Calculated properties

- monoclinic Sr2ScRuO6 (C2/m): B3LYP (remark: not the ground state) calculated widest gap in the density of states around EF 2.079 eV, calculated HOMO-LUMO gap 2.079 eV, maximum site-projected spin moment 1.808 μB; vs measured: Sr2ScRuO6 (P21/c): ordered moment 1.97 μB (for Ru, 3 K, neutron powder diffraction)
- wurtz-stannite Ag2HgGeS4 (Pmn2_1): DFT (PBEsol) volume 22.5 Å³ per atom
- tetragonal ordered Si0.5Ge0.5O2 (I-4): hybrid DFT (HSE06) volume 15.8 Å³ per atom
- Sn2PtS6 (C2/m), sheet, 2 layers: rVV10 cleavage energy Ecl 0.40 J m⁻²
- monoclinic Hf3Ti2S5Se5 (Cm), sheet, 1-layer slab: HSE12 VBM depth below vacuum 6.25 eV
- Au2Ag (I41/amd): HSE03 DOS within ~0.4 eV of EF 0.266 states/eV per atom
- (010)-oriented monoclinic TiNiCu2 surface (P2_1/m), 3.8 Å thin film: DFT (r2SCAN) surface energy per unit area 1.92 J m⁻²
- (001)-oriented monoclinic beryllium diphosphide surface (P2_1/c), 10.3 Å thin film: TASK electron affinity χ 4.79 eV
- YIrBi (P31m), neutral Y interstitial, 27-atom cell, from the pure elements: DFT (r2SCAN) E_f 2.15 eV
- rhombohedral ordered Sn0.5Si1.5S3 (R3): AK13 electron band mass 0.93 m0
- (11-20)-oriented trigonal AcCuTeO6 surface (P312), 7.8 Å thin film: DFT (r2SCAN) mean nearest-neighbour (NN) spacing 1.922 angstrom, film thickness (nucleus to nucleus) 6.926 angstrom, minimum distance between any two atoms 1.777 angstrom
- V15Co (Cmmm), Mn substituting for V (site 2 of 7), 3.33% Mn: SOGGA DOS within ~0.4 eV of EF 1.395 states/eV per atom
- monoclinic Cu4C4N4SeS3 (Cm): DFT (PBEsol) volume 17.2 Å³ per atom
- (110)-oriented cubic Y2RhPd surface (Fm-3m), 4.8 Å thin film: SevenNet-0 (machine-learned potential) surface energy per unit area 0.86 J m⁻²
- (11-20)-oriented rhombohedral CuIrS2 surface (R-3m), 3.6 Å thin film: PET-OMat-S (machine-learned potential) surface energy per unit area 0.72 J m⁻²
- Hf3Ti2S2Se8 (P3m1), neutral Hf vacancy (site 3 of 3), 45-atom cell, from the pure elements: BEEF-vdW (remark: doubtful: it includes the strain energy of another functional's geometry) E_f 6.73 eV
- MnRhSb (F-43m), (110) surface, 4.2 Å film: vdW-DF2 magnetization M 1.31 μB/atom
- monoclinic Pd3AgHg3 (C2/m): DFT (PBEsol) volume 17.1 Å³ per atom
- monoclinic CuInW2O8 (P2), substitutional nitrogen on the oxygen site (N(O)) (site 3 of 4), 1 out of 16: DFT (LDA) net spin magnetic moment per cell 1 μB, maximum site-projected spin moment 0.382 μB
- tetragonal zircon bismuth vanadate (I4_1/amd), substitutional zirconium on the bismuth site (Zr(Bi)), 1 out of 6: optB88-vdW net spin magnetic moment per cell 0.998 μB, maximum site-projected spin moment 0.186 μB
- monoclinic ZrAg5 (C2/m), substitutional gold on the silver site (Au(Ag)) (next to 12 Ag), 1 out of 30: DFT (PBEsol) ΔE_sub -0.11 eV
- (110)-oriented tetragonal HfNb2Mo surface (P4/mmm), 4.6 Å thin film: hybrid DFT (HSE06) DOS within ~0.2 eV of EF 0.916 states/eV per atom
- triclinic Hg3As2Cl2 (P-1), substitutional sulfur on the chlorine site (S(Cl)), 1 out of 10: rVV10 (remark: doubtful) ΔE_sub 1.19 eV
- rhombohedral Mn2Cr3AlSe8 (R-3m), substitutional iodine on the selenium site (I(Se)) (next to 3 Cr and 1 Mn), 1 out of 16: DFT (r2SCAN) calculated widest gap in the density of states around EF 0.576 eV, calculated HOMO-LUMO gap 0.000 eV